hybrid DFT (HSE06) gives CrMoB8 [Pmn2_1, #31] (at p = 8 GPa) a theoretical band gap Eg of 0.00 eV. vdW-DF predicts that Zn3SSeTe [Imm2, #44] (uniaxially strained by -3% along [010]) has a theoretical band gap Eg of 1.20 eV. DFT (LDA) predicts that Mo4InAlC2 [P-6m2] has a theoretical band gap Eg of 0.00 eV. B1WC gives Cd2Zn4STe2Se3 [Cm, #8] (-3% equibiaxial strain in (001)) a theoretical band gap Eg of 1.65 eV. HISS gives Ti4InC2O [P-6m2, #187] a theoretical band gap Eg of 0.00 eV. DFT-PBEsol gives Ba2RhPdSn4 [Amm2] (at 1.5 GPa) a theoretical band gap Eg of 0.00 eV. MVS predicts that BaMn2PSb [I4mm, #107] (nonmagnetic calculation) has a theoretical band gap Eg of 0.00 eV. vdW-DF-C09 predicts that Sb3N5 [C2/c, #15] has a theoretical band gap Eg of 0.00 eV. hybrid DFT (HSE06) predicts that Fe3Sn [P63/mmc] (+0.5% uniaxial strain along [1-100]) has a theoretical band gap Eg of 0.00 eV. rev-vdW-DF2 gives tetragonal TlInTe2 a theoretical band gap Eg of 0.55 eV. As measured, it has a band gap of 0.86 eV (indirect). rSCAN predicts that C10H7N3 [P-1, #2] (+2.4% equibiaxial strain in (010)) has a theoretical band gap Eg of 2.45 eV. PBEsol+DMFT predicts that Fe9Se8 [Fm-3m] has a theoretical band gap Eg of 0.00 eV. hybrid DFT (HSE06) gives SnGe2O3 [P2_1/m, #11] a theoretical band gap Eg of 1.21 eV. AM05 gives InGaP2 [P3m1, #156] a theoretical band gap Eg of 0.64 eV. In the lab, Ga0.5In0.5P (alloy, F-43m) shows a band gap of 1.9 eV (298 K, direct, random alloy (disordered Ga/In)). RS-DDH predicts that SiO2 [P6_222, #180] has a theoretical band gap Eg of 9.99 eV. When SiO2 (hexagonal, P3121) is measured, the band gap is 8.9 eV (direct). DFT (r2SCAN) gives K2NiF4-type Ca2GeO4 [I4/mmm, #139] a theoretical band gap Eg of 3.92 eV. BEEF-vdW predicts that n-decane (C10H22) (at p = 1 GPa) has a theoretical band gap Eg of 7.13 eV. CAM-B3LYP gives C20H14N4 [P-1, #2] (at p = 6 GPa) a theoretical band gap Eg of 5.03 eV. DFT (r2SCAN) predicts that CuNi2Se4 [C2/m, #12] (at the lattice parameters of CuFe2Se4) has a theoretical band gap Eg of 0.00 eV. r2SCAN+rVV10 gives NbW3Se6Te2 [P-6m2, #187] (uniaxially strained by +1.6% along [1-100]) a theoretical band gap Eg of 0.00 eV. HSE03 predicts that Zr2MnIr2NiAl2 [P-4m2, #115] has a theoretical band gap Eg of 0.00 eV. hybrid DFT (HSE06) gives BaMg2 [C2/c, #15] a theoretical band gap Eg of 0.00 eV. DFT (LDA) predicts that B2 FeAl (uniaxially strained by +2% along [110]) has a theoretical band gap Eg of 0.00 eV. Measurements on unstrained FeAl (Pm-3m) find a band gap of 0 eV (metallic, no gap). N12 gives Ti3Pt [Cmcm, #63] a theoretical band gap Eg of 0.00 eV. Measurements on Ti3Pt (A15) find a band gap of 0 eV (a metal, no gap). DFT-PBEsol predicts that AuInS2 [P4_2/m, #84] (+1% equibiaxial strain in (001)) (remark: doubtful: it relaxed to a cell whose proportions differ from the given one's by over 8%) has a theoretical band gap Eg of 2.72 eV. HSE06+D3(BJ) gives Ge3S4Te2 [P3m1, #156] (-0.5% equibiaxial strain in (0001)) a theoretical band gap Eg of 0.00 eV. DFT-PBEsol predicts that Hf6Sb2As [P-62m, #189] has a theoretical band gap Eg of 0.00 eV. rVV10 predicts that C2N2S [Pbca] (+3% biaxial strain in the (100) plane, other dimensions held) has a theoretical band gap Eg of 3.61 eV. HSEsol gives Ga2AlN2P [P6_3mc, #186] a theoretical band gap Eg of 0.00 eV. DFT (LDA) gives Zn3CuS4 [P-43m, #215] (uniaxially strained by +3% along [111]) a theoretical band gap Eg of 0.00 eV. DFT (r2SCAN) predicts that PtGeNiSi3 [Pm, #6] has a theoretical band gap Eg of 0.00 eV. hybrid DFT (HSE06) gives TiSnPtS6 [P3m1, #156] (remark: doubtful: the k-points may have missed a band edge, or a crossing of bands) a theoretical band gap Eg of 0.99 eV.